Computed values

Compound & Symmetry & Case & Functional & Remark & Result & experiment \\
\hline
Au & No. 229 & - & PET-OMat-S (machine-learned potential) & - & volume 18.0 Å³/atom & Au (Fm-3m): volume 16.88 Å³/atom (293 K, diffraction) \\
1T-SnSe2 & - & -1.5% equibiaxial strain in (0001) & MACE-MPA-0+D3(BJ) (machine-learned potential) & - & volume 25.2 Å³/atom & unstrained SnSe2 (P-3m1): volume 25.73 Å³/atom (diffraction) \\
Al3Ta3N8 & No. 174 & pressurized to 15 GPa & CHGNet 0.3.0 (machine-learned potential) & - & volume 11.7 Å³/atom & - \\
In2AlGaO6 & No. 146 & -3% equibiaxial strain in (0001) & DFT (PBE) & - & static dielectric constant 13.1 & - \\
BP & P-6m2 & +1% biaxial strain in the (0001) plane & DFT (LDA) & doubtful: the k-points may have missed a band edge, or a crossing of bands & hole mass (harmonic mean over directions) 0.333 m_e & - \\
LaYC2I2 & No. 8 & +2.4% equibiaxial strain in (001) & PBE+D3(BJ) & - & longest distance from La to its first shell of neighbours 2.881 Å; strain normal to the (001) plane -1.551 % & - \\
YNi2Al3 & P6/mmm & -3% biaxial strain in the (11-20) plane & DFT (PBEsol) & - & lattice constant a 8.791 Å; lattice constant c 3.913 Å; density 5.325 g/cm³; mean distance to the nearest neighbour 2.498 Å; shortest distance from Ni to its first shell of neighbours 2.391 Å; longest distance from Ni to its first shell of neighbours 2.497 Å & unstrained YNi2Al3 (HoNi2.6Ga2.4 type, P6/mmm): a = 9.02, c = 4.07 Å \\
InGa3Sb4 & Pmm2 & - & PBE+D3 & - & formation energy -0.15 eV/atom & - \\
ordered Si0.5Ge0.5 & No. 156 & +2% equibiaxial strain in (0001) & Tersoff (force field) & - & energy relative to the unstrained cell 10.28 meV/atom; mean in-plane stress, positive in tension 3.756 GPa & - \\
TaZn2 & No. 227 & under uniaxial strain of -0.5% in the [111] direction & r2SCAN+SOC & - & volume 14.5 Å³/atom & - \\
GaAl2P3 & No. 119 & - & PBE0@PBE & - & theoretical smallest direct gap 3.221 eV & - \\
ordered W0.5Mo0.5Se2 & No. 187 & +1% equibiaxial strain in (0001) & HSE06@PBE & - & theoretical band gap 1.18 eV & W0.5Mo0.5Se2 (monolayer, P63/mmc): optical gap 1.57 eV (monolayer, 300 K, photoluminescence) \\